1. CuCoO(AsO$_{4}$) (space group C2/m, no. 12): r2SCAN+U+rVV10 theoretical smallest direct gap 1.18 eV
2. Zn$_{2}$Be$_{3}$O$_{3}$Te$_{2}$ (space group P321, no. 150): HSE06 theoretical energy band gap 1.31 eV
3. Li$_{2}$CdGeSe$_{4}$ (space group Pmn2$_{1}$, no. 31): r2SCAN+rVV10 heat of formation -0.87 eV per atom
4. intermetallic MgZrFe$_{4}$ (space group F$\bar{4}$3m, no. 216): PBEsol volume 13.2 A^3/atom
5. monoclinic ScOF (space group P2$_{1}$/c, no. 14): derived from VASP (r2SCAN) and from the RPA on formation and cohesion (on r2SCAN's orbitals) shift in formation energy E$_{f}$ on going from DFT to RPA 0.06 eV per atom
6. FeSc$_{3}$O$_{6}$ (iron scandium oxide) (space group P1, no. 1): r2SCAN+U net magnetic moment μ 0.00 Bohr magnetons per atom
7. Sr$_{4}$Lu$_{3}$F$_{17}$ (strontium lutetium fluoride) (space group R$\bar{3}$, no. 148): HSE06 volume 13.3 A^3/atom
8. Cu$_{2}$PSe$_{4}$F (space group P2$_{1}$2$_{1}$2, no. 18): r2SCAN+rVV10 theoretical density 4.79 g/cm3, formation energy ΔE$_{cp}$ relative to the most competing phases 30 meV atom⁻¹, E$_{coh}$ 3.47 eV per atom, DOS(E$_{F}$) 0.68 per eV per atom
9. MoBeB (space group P63/mmc): r2SCAN theoretical density 6.92 g/cm3, formation energy ΔE$_{cp}$ relative to the most competing phases -18 meV atom⁻¹, E$_{coh}$ 5.62 eV per atom, DOS(E$_{F}$) 0.29 per eV per atom
10. VMoC (space group Pca21): r2SCAN heat of formation -0.39 eV per atom
11. V$_{2}$SiO$_{4}$ (space group Fd$\bar{3}$m, no. 227): r2SCAN+U net magnetic moment μ 0.00 Bohr magnetons per atom
12. intermetallic CoPdZn$_{2}$ (space group Fm$\bar{3}$m, no. 225): PBEsol (remark: the magnetic order is undecided) net magnetic moment μ 0.03 Bohr magnetons per atom
13. Fe$_{9}$C$_{2}$ (iron carbide) (space group P321, no. 150): r2SCAN largest site-resolved magnetic moment 2.62 Bohr magnetons, magnetisation μ$_{0M}$ 2.23 T, magnitude of the spin polarisation of the Fermi-level density of states 50 %, FM stabilisation energy against the most favourable competing order 50 meV per magnetic atom
14. Ta$_{2}$Co$_{3}$Ge (tantalum cobalt germanide) (space group P6$_{3}$/mmc, no. 194): r2SCAN largest site-resolved magnetic moment 1.05 Bohr magnetons, magnetisation μ$_{0M}$ 0.00 T, magnitude of the spin polarisation of the Fermi-level density of states 0.00 %, FM stabilisation energy against the most favourable competing order -7 meV per magnetic atom
15. PrCu3ScTc3O12 (space group P2/c, No. 13): r2SCAN+U+rVV10 (remark: 4f moments left out) magnetization allowing for noncollinear spins 0.05 T, m$_{net}$ per magnetic atom (spins free to rotate) 0.17 Bohr magnetons
16. MnFeB2 (space group Pmmn): PBEsol (remark: the magnetic order is undecided) net magnetic moment μ 0.68 Bohr magnetons per atom [lab value: MnFeB2 (alloy, Pnma): saturation moment per atom 0.6816 μB (magnetometry)]